First-principles data

Formula, Space group, System, expt., Method, Remark, Result
MoOSe, P213, "(001) surface, 11.1 Å film", -, DFT (PBE), "doubtful: the cells may differ in a second way, such as a distortion that only some of them made, so their differences needn't come from the stated change", work function 5.0 eV
Sn2PtS2Se4, No. 8, -, -, HSE06@PBE, -, computed energy gap 0.7 eV
B2 RuAl, Pm-3m, "(110) surface, 10.6 Å film", -, DFT (PBE), -, work function 4.7 eV
Ca2ZnN2, No. 139, "Zn_Ca^{0} defect, supercell of 25 atoms", "undoped Ca2ZnN2 (crystalline Ca2ZnN2, I4/mmm): band gap = 1.6 eV (powder)", TPSS, -, computed largest energy gap near the Fermi level 0.696 eV; computed E_LUMO − E_HOMO 0.696 eV
(010)-oriented CoNiSi2 surface, No. 26, 17.5-Å-thick slab, -, DFT (PBE), -, work function 4.2 eV
ordered Mg0.75Cd0.25S, No. 221, -, -, DFT (r2SCAN), doubtful, hole effective mass (harmonic mean over directions) 0.386 m0
(100)-oriented W2MoSi6 surface, No. 12, 3.9-Å-thick slab, -, DFT (PBEsol), -, average DOS within approximately ±0.2 eV of the Fermi level 1.095 states/eV per atom
Cr3B4, Immm, "(100) surface, 4.4 Å film", -, r²SCAN+rVV10, doubtful, average DOS within approximately ±0.2 eV of the Fermi level 0.753 states/eV per atom
GeBiSbTe4, No. 160, "2D sheet, 2-layer slab", -, HSE06@PBE, doubtful, electron affinity χ 4.1 eV
Ge3Si2C, No. 156, -, -, DFT (PBE), -, average DOS within approximately ±0.4 eV of the Fermi level 0.088 states/eV per atom
CdInAlO4, No. 74, "P_O defect (next to 1 Al, 1 Cd and 2 In), 1/16 substitution", -, RPBE, doubtful: it includes the strain energy of another functional's geometry, substitution energy E_sub 5.6 eV
Ge11C, No. 156, "V_Ge^{0} defect (site 11 of 11), supercell of 36 atoms", -, DFT (PBE), -, average DOS within approximately ±0.4 eV of the Fermi level 0.226 states/eV per atom
(11-20)-oriented ordered Ga0.5Al0.5N surface, No. 156, 6.3-Å-thick slab, -, DFT (PBE), -, electron affinity χ 3.5 eV
CdZnO2, P3m1, -, -, DFT (r2SCAN), -, cell length a 3.395 Å; c-axis length 11.27 Å
HfSeTe, No. 156, "2D sheet, 1 monolayer", -, vdW-DF-C09, doubtful: it includes the strain energy of another functional's geometry, ΔH_f -1.0 eV per atom
Ba2SrCaZr4O12, No. 139, -, -, SevenNet-0 (machine-learned potential), -, maximum phonon frequency at Γ (simulation cell) 813.4 cm⁻¹